## trigonal ordered Ba0.5Sr0.5In2P2 [P-3m1]
PET-OMat-S (machine-learned potential) results
volume per atom: 27.8 Å^3/atom

## zinc-blende HgTe
PBEsol+D3(BJ) results
volume per atom: 33.7 Å^3/atom
experiment: volume = 33.50 Å³/atom (diffraction)